Computed values

At the r2SCAN+D3(BJ) level, HgCl [I4/mmm] shows a volume per atom of 27 A^3/atom. Measurements on it find a volume of 27.35 Å³/atom (diffraction).
At the TPSS level, HfCs2Br3I3 [#160] shows a volume per atom of 45 A^3/atom.
At the Stillinger-Weber (force field) level, ZnHgSeTe [#156] shows a volume per atom of 28 A^3/atom.
At the PET-MAD-S 1.6 (machine-learned potential) level, MgY2GeS6 [P-6m2] (at 2 GPa) shows a volume per atom of 23 A^3/atom.